Simulation summary

[PET-OMat-S (machine-learned potential)] Sn6SiC (space group P3m1, no. 156) (remark: without LO-TO splitting): highest-frequency Γ mode without LO–TO splitting = 494 cm⁻¹
[DFT-HSE06] cubic Laves phase TiCo2, under biaxial strain of +2% in the (110) plane (remark: without LO-TO splitting): highest-frequency Γ mode without LO–TO splitting = 376 cm⁻¹
[DFT-r2SCAN] NiIr7 (space group Fm-3m, no. 225) (remark: without LO-TO splitting): highest-frequency Γ mode without LO–TO splitting = 214 cm⁻¹
[DFT-PBEsol] Ga2AlAsP4 (space group Amm2, no. 38) (remark: without LO-TO splitting): highest-frequency Γ mode without LO–TO splitting = 448 cm⁻¹
[r2SCAN+rVV10] 3R-WSe2 (remark: without LO-TO splitting): highest-frequency Γ mode without LO–TO splitting = 308 cm⁻¹ [experiment: WSe2 (P63/mmc): highest zone-centre phonon 310 cm⁻¹ (resonant Raman scattering)]
[DFT-PBEsol] Li2BaSe2 (space group P-3m1, no. 164) (remark: without LO-TO splitting): highest-frequency Γ mode without LO–TO splitting = 355 cm⁻¹
[DFT-HSE06] TiIrRhPt (space group Pmmm, no. 47), uniaxially strained by +3% along [100] (remark: without LO-TO splitting): highest-frequency Γ mode without LO–TO splitting = 232 cm⁻¹
[DFT-PBEsol] CaCoS2O8 (space group C2/m, no. 12) (remark: without LO-TO splitting): highest-frequency Γ mode without LO–TO splitting = 1195 cm⁻¹
[DFT (LDA)] Ta2RuNi (space group P4/mmm, no. 123) (remark: without LO-TO splitting): highest-frequency Γ mode without LO–TO splitting = 229 cm⁻¹
[DFT-PBEsol] Cs2Pt3Se4 (space group Fmmm, no. 69) (remark: without LO-TO splitting): highest-frequency Γ mode without LO–TO splitting = 238 cm⁻¹
[SevenNet-0 (machine-learned potential)] NdIrSi3 (space group I4mm, no. 107), in the NdCoSi3 lattice (remark: without LO-TO splitting): highest-frequency Γ mode without LO–TO splitting = 401 cm⁻¹
[SOGGA] Ba2CoAuN (space group P4/mmm, no. 123) (remark: without LO-TO splitting): highest-frequency Γ mode without LO–TO splitting = 834 cm⁻¹
[MACE-MPA-0 (machine-learned potential)] In4AlGaN4Sb2 (space group P1, no. 1) (remark: without LO-TO splitting): highest-frequency Γ mode without LO–TO splitting = 586 cm⁻¹
[MACE-MPA-0 (machine-learned potential)] Pb2ZnSeS2 (space group C2/c, no. 15) (remark: without LO-TO splitting): highest-frequency Γ mode without LO–TO splitting = 294 cm⁻¹
[PET-OMat-S (machine-learned potential)] Sc3ZnGa2 (space group P4/mmm) (remark: without LO-TO splitting): highest-frequency Γ mode without LO–TO splitting = 216 cm⁻¹
[DFT-PBEsol] vacancy-ordered double perovskite Cs2PbCl6 (space group Fm-3m, no. 225) (remark: without LO-TO splitting): highest-frequency Γ mode without LO–TO splitting = 263 cm⁻¹
[DFT-r2SCAN] RbNaGe2H6 (space group Pm, no. 6), in the KNaGe2H6 lattice (remark: without LO-TO splitting): highest-frequency Γ mode without LO–TO splitting = 1851 cm⁻¹
[PET-MAD-S 1.6 (machine-learned potential)] TiPt2 (space group Immm, no. 71) (remark: without LO-TO splitting): highest-frequency Γ mode without LO–TO splitting = 218 cm⁻¹
[DFT-PBEsol] W4Cu (space group I4/mmm, no. 139) (remark: without LO-TO splitting): highest-frequency Γ mode without LO–TO splitting = 210 cm⁻¹
[DFT-r2SCAN] Ga3Al2P2Sb3 (space group R3m, no. 160), shear strain of +6.75% between the [11-20] and [1-100] directions (remark: without LO-TO splitting): highest-frequency Γ mode without LO–TO splitting = 422 cm⁻¹
[DFT-PBEsol] InScAu2Si2 (space group P-6m2, no. 187) (remark: without LO-TO splitting): highest-frequency Γ mode without LO–TO splitting = 322 cm⁻¹
[r2SCAN+D3(BJ)] AgHSe (space group Aem2), +3% biaxial strain in the (100) plane (remark: without LO-TO splitting): highest-frequency Γ mode without LO–TO splitting = 2347 cm⁻¹
[DFT-HSE06] BaCaN4 (space group C2, no. 5), -3% (001) biaxial strain, out-of-plane dimension fixed (remark: doubtful: the k-mesh, or the interpolation on it, may be too coarse; without LO-TO splitting): highest-frequency Γ mode without LO–TO splitting = 1686 cm⁻¹
[DFT-r2SCAN] Ba4Hf3O10 (space group I4/mmm, no. 139), shear strain of +1.5% between the [100] and [001] directions (remark: without LO-TO splitting): highest-frequency Γ mode without LO–TO splitting = 709 cm⁻¹